When ZrSe₂ (zirconium diselenide) in P3̄m1, #164 (uniaxial strain ∥ [11̄00]: -2%) is calculated with GFN1-xTB (tight binding) (remark: doubtful: it relaxed to a cell whose proportions differ from the given one's by over 8%), the volume is 24.2 Å³ per atom. We ran PET-OMAD-S (machine-learned potential) on ZrSi₂ (zirconium disilicide) in Fddd, #70 (-1.5% isotropic strain within the (001) plane) and found that its volume is 15.9 Å³ per atom. As measured, unstrained ZrSi2 (Cmcm) has a volume of 16.79 Å³/atom (diffraction). We ran PBEsol on Sn₂CdO₅ in Cmcm, #63 (remark: doubtful: the gap is so narrow that the bands may be inverted) and found that its hole mass (harmonic mean over directions) is 1.245 m_e. When PbZnSe2 in P3m1 (at 4 GPa) is calculated with r2SCAN, the theoretical smallest direct gap is 1.408 eV.